{"formula": "α-quartz silicon(IV) oxide", "sg": "P3221", "case": "(0001)-plane biaxial strain: +1%", "xc": "DFT-PBE", "calculated lowest direct bandgap [eV]": 5.928, "expt.": "unstrained SiO2 (P42/mnm): optical gap = 8.75 eV (single crystal, 290 K, optical absorption threshold)"}
{"formula": "WMoSTe3", "sg": "P3m1", "xc": "B3PW91", "remark": "doubtful: the step to a band edge, which was taken from another method's bands, may not hold here", "calculated band gap Eg [eV]": 0.99}